DFT results

evGW@r2SCAN run on Al5As4InP2 (P3m1), -1% uniaxial strain along [1-100] finished: calculated smallest direct gap = 2.182 eV
evGW@r2SCAN run on ordered Si0.5Sn0.5 (P-3m1), -1% uniaxial strain along [11-20] (remark: doubtful) finished: calculated smallest direct gap = 0.855 eV
HSE06 hybrid DFT run on AgBC4N4 (P-43m) finished: calculated smallest direct gap = 6.166 eV, median optical transition energy = 10.47 eV
HSE06 hybrid DFT run on Ag2BaGeSe2Te2 (Fmm2) finished: calculated smallest direct gap = 0.951 eV
HSE06+D3(BJ) run on C22H8NiO6S12 (P21/c), at 3 GPa finished: calculated smallest direct gap = 0.853 eV, directional harmonic mean hole mass ⟨1/mh*⟩⁻¹ = 1.267 mₑ
GLLB-SC run on Xe (Fm-3m) finished: calculated smallest direct gap = 10.79 eV; vs experimental value: Xe (fcc, Fm-3m): band gap 9.3 eV
PBE0 run on Zn3SeTe2 (C222), -1.5% biaxial strain in the (001) plane finished: calculated smallest direct gap = 2.046 eV
optB88-vdW run on NiPtO4 (P-3m1), -2% uniaxial strain along [0001] finished: calculated smallest direct gap = 0.587 eV
DD-r2SCANH run on Bi2Ge2O7 (Fd-3m) finished: calculated smallest direct gap = 4.902 eV
HSE06+D3 run on C12H10Se2 (P21/c) finished: calculated smallest direct gap = 2.997 eV
DD-RSH-CAM run on BePRb (P63/mmc) finished: calculated smallest direct gap = 1.874 eV
HSE06 hybrid DFT run on Cd2SSe5Zn4 (Cm) finished: calculated smallest direct gap = 2.070 eV
GW (G0W0 from HSE06) run on Au2ZnSiS3Se (Cm) finished: calculated smallest direct gap = 2.419 eV, median optical transition energy = 6.121 eV
TASK run on C7H5Br2NO2 (P-1), at 3 GPa finished: calculated smallest direct gap = 3.168 eV
LC-ωPBE run on LuN4O2Ta2Y (Fmm2) finished: calculated smallest direct gap = 6.610 eV, median optical transition energy = 11.33 eV
HSE06 hybrid DFT run on anticotunnite Li2O finished: calculated smallest direct gap = 7.543 eV
DFT-LDA run on C4H6N2S2Sn (Pmmn), at 2 GPa finished: calculated smallest direct gap = 3.571 eV
vdW-DF run on Ge4Si3 (C2/m), at 4 GPa finished: calculated smallest direct gap = 1.188 eV
PBE0@PBE run on In3Ga3Se4Te2, sheet finished: calculated smallest direct gap = 2.642 eV
DD-RSH-CAM run on Br6C18 (Fdd2) finished: calculated smallest direct gap = 2.567 eV
HSE06@PBE run on KNaTa2O6 (Amm2) finished: calculated smallest direct gap = 4.172 eV
MS2 run on Hf2MgO5 (Cmcm) finished: calculated smallest direct gap = 5.184 eV
DFT (PBEsol) run on Ag3PS4 (I-42m) finished: calculated smallest direct gap = 1.203 eV; vs experimental value: Ag3PS4 (Pmn21): band gap 2.43 eV (powder, diffuse reflectance)
WC run on Cs2SSr2Te2 (C2/m) finished: calculated smallest direct gap = 2.545 eV
PBE0-1/3 run on AgH5Mg2 (Cmcm) finished: calculated smallest direct gap = 3.404 eV
DFT (PBEsol) run on Cd2Mg3O8Zn3 (Cm), at 3 GPa finished: calculated smallest direct gap = 0.601 eV
PBE0 run on Ag2Li2S4Ti (I-42m), +1% uniaxial strain along [001] finished: calculated smallest direct gap = 3.938 eV, median optical transition energy = 6.690 eV
B1WC run on ZrAs2O6F2 (P-3m1), +2.4% uniaxial strain along [0001] finished: calculated smallest direct gap = 5.645 eV
evGW0@r2SCAN run on C10H10O4Te2 (P-1), at 0.5 GPa finished: calculated smallest direct gap = 5.053 eV
evGW@r2SCAN run on Pb3S2Te3Zn2 (Cm) finished: calculated smallest direct gap = 1.227 eV
DD-RSH-CAM run on GaSSe (P-1) finished: calculated smallest direct gap = 2.064 eV
HSE06+D3(BJ) run on Pt4S3Se7Sn (P3m1) finished: calculated smallest direct gap = 1.128 eV